* (112̄0) trigonal RuCoNi surface (P3m1), 6.5 Å thick film: PBEsol computed energy gap 0.0 eV
* ZrTiCoSi2 (I-4m2): r2SCAN computed energy gap 0.0 eV
* trigonal Zn₆P₃IBr₂ (P31m): PBEsol (remark: doubtful: the gap is so narrow that the bands may be crossed or inverted) computed energy gap 0.1 eV
* (101̄1) trigonal Li₂SnN₂ surface (P3̄m1), 10.0 Å thick film: HSE06@PBE computed energy gap 1.9 eV
* TiO2 (P42/nmc): HSE06 computed energy gap 3.9 eV; vs experiment: TiO2 (anatase, I41/amd): band gap = 3.2 eV (bulk value)
* BaSrPb2S4O16 (Pm): HSE06@PBE computed energy gap 5.8 eV
* monoclinic Bi₄Sb₂STe₈ (C2/m), isolated sheet, 2-layer slab: HSE06 computed energy gap 0.9 eV
* SnGe2N4 (P21/m): PBE computed energy gap 1.2 eV
* monoclinic Ca₄SnPbO₈ (P2/m): PBE computed energy gap 2.0 eV
* α-NaFeO2-type KBiS₂: GLLB-SC computed energy gap 2.8 eV; vs experiment: band gap = 1.55 eV (powder, diffuse reflectance)
* CsCl-type CaHg (Pm-3m): PBE computed energy gap 0.0 eV; vs experiment: band gap = 0 eV (B2 (CsCl type), a metal, no gap)
* (001) orthorhombic NaBF₄ surface, 6.9 Å thick film: HSE06@PBE computed energy gap 10.0 eV
* spinel CdAl₂O₄: LDA computed energy gap 2.9 eV
* (100) beta-LiGaO₂ surface, 13.5 Å thick film: HSE06 computed energy gap 3.6 eV; vs experiment: bulk LiGaO2 (Pna21): band gap = 5.6 eV (powder, optical band gap)
* MnSiSb2 (P3m1), (11-20) surface, 8.1 Å film: PBEsol computed energy gap 0.0 eV
* monoclinic Re₃MoS₅Se₃ (Pm): PBE+D3(BJ) computed energy gap 0.0 eV